First-principles data

Within PBE, GaSc2AlN4 [Pm] (remark: doubtful: the cell and its end members may not have kept one structure) is found to have an energy of mixing from GaAl3N4 and GaSc3N4 in the Pm structure of 57.91 meV/atom. Within PBE+D3(BJ), Ge2 Si1 Te2 Zn1 [R3m, no. 160] is found to have a density of states within about 0.2 eV of the Fermi level of 0.238 states/eV per atom. The (10$\bar{1}$0) face of Mn1 Pd1 Te2 [P$\bar{3}$m1, no. 164] (film 3.6 angstroms in thickness) was studied in LDA, where its density of states within about 0.2 eV of the Fermi level equals 0.656 states/eV per atom, its spin polarisation near the Fermi level equals -22.76 % and its largest spin moment on one atom equals 3.943 μB. Measurements on bulk CuAl0.5Ga0.5O2 (alloy, R-3m) find a band gap of 2.84 eV (optical absorption). The (11$\bar{2}$0) face of Al1 Cu2 Ga1 O4 [P$\bar{3}$m1, no. 164] (film 7.4 angstroms in thickness) was studied in HSE06, where its computed band gap equals 2.3 eV.